First-principles data

| formula | symmetry | case | measured | functional | remark | ionization potential (IP) [eV] |
|---|---|---|---|---|---|---|
| rutile TiO2(001) | - | 7.3 Å slab | ionisation energy = 7.36 eV (single crystal, (001) face, photoelectron spectroscopy) | LDA | - | 5.97 |
| GeCrTe3 | - | Fe_Cr in a sheet, sublattice concentration 1/6 | - | PBE | - | 4.93 |
| Al5GaTe3Se3 | - | two-dimensional (2D) nanosheet | - | revPBE | doubtful | 5.00 |
| monoclinic magnesium zinc sulfide (MgZn2S3) | Cm, monoclinic | (010) surface, 5.7 Å slab | - | optB88-vdW | - | 5.86 |
| SiP | - | sheet | - | HSE06 | - | 6.28 |
| Bi2Sb4Se3Te6 | - | two-dimensional (2D) nanosheet | - | AM05 | - | 5.07 |
| CuPt-ordered InGaAs2 | R3m | (11-20) surface, 10.4 Å film | - | r2SCAN | - | 5.12 |
| orthorhombic Si2CN4(100) | Aea2, orthorhombic | 8.3 Å slab | - | HSE06@PBE | - | 7.39 |
| 6H-ZnS(10-10) | P6_3mc, hexagonal | 10.9 Å slab | ZnS (phase not stated): ionisation energy = 7.5 eV | HSE06@PBE | - | 5.88 |
| zinc oxide (ZnO) | - | (10-10) surface, 11.2 Å slab | ionisation energy = 7.82 eV ((10-10) face) | PW91 | - | 5.95 |
| monoclinic HfPtS2Se2 | Pm, monoclinic | two-dimensional (2D) nanosheet, 2-layer stack | - | LDA | doubtful | 5.98 |
| tetragonal SiSe2(110) | I-42d, tetragonal | 10.0 Å slab | - | AM05 | - | 6.12 |
| cubic sodium silver oxide (NaAgO) | F-43m, cubic | (110) surface, 6.0 Å slab | - | RPBE | - | 3.73 |
| 3R-WS2 | R3m | sheet, 1 layer | WS2 (R3m): ionisation energy = 5.74 eV (film, 1 layer) | vdW-DF | - | 5.79 |
| 3R-MoSe2 | R3m | sheet, 2 layers | - | HSE06@PBE | doubtful | 5.21 |
| ilmenite-type ZnGeO3(11-20) | - | 7.5 Å slab | - | PBEsol | - | 7.23 |
| zircon-type CaCrO4(110) | - | 10.4 Å slab | - | WC | doubtful | 7.25 |
| trigonal Al3BiAsSb(11-20) | P3m1, trigonal | 6.4 Å slab | - | HSE06 | - | 5.26 |
| rhombohedral Li2HCl(10-10) | R-3m, rhombohedral | 4.8 Å slab | - | PBE+D3(BJ) | - | 5.41 |
| CdGeBr6 | - | sheet | - | HSEsol | - | 7.82 |
| hydrophilite (CaCl2) | - | (001) surface, 10.3 Å slab | - | HSE06 | - | 7.69 |
| MnPS3 | - | two-dimensional (2D) nanosheet | - | r2SCAN | not the ground state | 5.36 |
| beta-MgCl2 | P-3m1, trigonal | two-dimensional (2D) nanosheet, 4-layer stack | - | HSE06@PBE | - | 9.01 |
| monoclinic W3S4Se2 | Cm, monoclinic | two-dimensional (2D) nanosheet, 1L | - | r2SCAN+rVV10 | doubtful | 5.93 |
| tetragonal yttrium scandium nitride (YSc4N5) | I4/m, tetragonal | (001) surface, 9.1 Å slab | - | LDA | - | 3.77 |
| monoclinic GeSiN2O(010) | Cc, monoclinic | 5.6 Å slab | - | PBE | - | 6.35 |
| monoclinic Ag2AlGaAs2I2(100) | C2, monoclinic | 9.2 Å slab | - | HSE06@PBE | - | 5.25 |
| rhombohedral indium gallium zinc oxide (InGaZnO4) | R3m, rhombohedral | (11-20) surface, 6.6 Å slab | - | LDA | - | 6.61 |
| BaSrSi4 | C2221 | (110) surface, 20.0 Å film | - | HSE06 | - | 3.43 |
| monoclinic GeSi2N4(010) | P2_1/m, monoclinic | 7.4 Å slab | - | PBEsol | - | 5.89 |
| trigonal scandium aluminum nitride (ScAlN2) | P3m1, trigonal | (11-20) surface, 6.7 Å slab | - | LDA | - | 4.71 |
| monoclinic ScBi2SbTe6 | Cm, monoclinic | two-dimensional (2D) nanosheet, 2-layer stack | - | PBE | doubtful | 4.51 |